C2H8FNOGe [P-1], P = 4.5 GPa
functional: vdW-DF2
average volume per atom: 8.1 Å3/atom

Rb3NbCO8 [Cm]
functional: hybrid DFT (HSE06)
mean radius of the first coordination shell around the niobium site: 1.755 Å

GaSCl [Amm2]
functional: SCAN+rVV10
calculated energy gap: 2.85 eV

Ba10N4SeS3 [P1]
functional: DFT-PBEsol
frequency of the lowest Γ-point optical mode (negative values denote imaginary frequencies): 30.34 cm^-1

BaPd2Sb2 [I4/mmm], +1.2% uniaxial deformation along [100]
functional: DFT (r2SCAN)
lattice constant c: 11.07 Å
ρ_calc: 7.851 g/cm^3
nearest-neighbor distance averaged over all atoms: 2.877 Å
shortest bond length from Pd to its first coordination sphere: 2.688 Å
maximum first-shell bond length around palladium: 2.703 Å
average Poisson strain: -0.345 %
measured: unstrained BaPd2Sb2 (ThCr2Si2 type, I4/mmm): a = 4.725, c = 10.772 Å

Cr5Ni [Cmmm]
functional: DFT-PBEsol
remark: doubtful
average volume per atom: 11.2 Å3/atom

CO2 phase III
functional: PBEsol+D3
average volume per atom: 13.1 Å3/atom
measured: CO2 (Pa-3): volume 14.82 Å³/atom (150 K, diffraction)

GaBN2 [P-6m2], P = 1 GPa
functional: r²SCAN+D4
conduction-band effective mass: 0.56 m_e

FeTi2S4 [F-43m]
functional: DFT-PBEsol
density of states N(E) averaged over approximately EF ± 0.4 eV: 0.877 states/eV per atom
largest atomic spin magnetic moment: 2.431 Bohr magnetons

YAlO2S [P4mm]
functional: hybrid DFT (HSE06)
average volume per atom: 14.5 Å3/atom

infinite-layer LaNiO2, P = 15 GPa
functional: HSEsol
calculated energy gap: 0.00 eV

half-Heusler TiPtGe, shear strain of +2.4% between the [001] and [110] directions
functional: MS2
remark: doubtful
conduction-band effective mass: 0.58 m_e

Sc4CSb2 [I4/mmm]
functional: DFT-PBEsol
formation energy: -0.92 eV atom⁻¹

PbSn2ZnTe4 [Pmm2]
functional: SevenNet-0 (machine-learned potential)
frequency of the lowest Γ-point optical mode (negative values denote imaginary frequencies): -94.49 cm^-1

AuAlS2 [P4_2/m]
functional: DFT (r2SCAN)
average volume per atom: 26.8 Å3/atom

InGaAl5P7 [R3m], (0001) biaxial strain, ε = +1%
functional: DFT (r2SCAN)
mh* (harmonic average over directions): 0.410 m_e
energy difference ΔE with respect to the unstrained lattice: 2.491 meV/atom
mean biaxial stress (tension positive): 1.855 GPa